Computed values

With GGA-PBE, we obtain for monoclinic ZrO₂ a V/N of 12 Å3/atom. Experiment gives it a volume of 11.73 Å³/atom (298 K, diffraction).
With PET-OMat-S (machine-learned potential), we obtain for Pd2GaAl3 (space group Fmm2) a V/N of 17 Å3/atom.